{"formula": "LiInTe2", "sg": "P3m1, No. 156", "xc": "DFT (PBEsol)", "ΔH_f [eV/atom]": -0.51}
{"formula": "Hg2SeTe", "sg": "P3m1", "case": "+2.4% uniaxial strain along [11-20]", "xc": "PBE+D3(BJ)", "strain-induced change in total energy [meV per atom]": 1.497, "uniaxial stress σ (positive in tension) [GPa]": 0.672}
{"formula": "white tin (Sn)", "xc": "GFN1-xTB (tight binding)", "volume [Å3/atom]": 22.2, "observed": "volume 27.05 Å³/atom (diffraction)"}
{"formula": "ZrIrSi2", "sg": "Pmn2_1, No. 31", "xc": "PET-MAD-S 1.6 (machine-learned potential)", "VRH shear modulus G [GPa]": 61.25, "Young's modulus (Voigt–Reuss–Hill average) [GPa]": 163.9}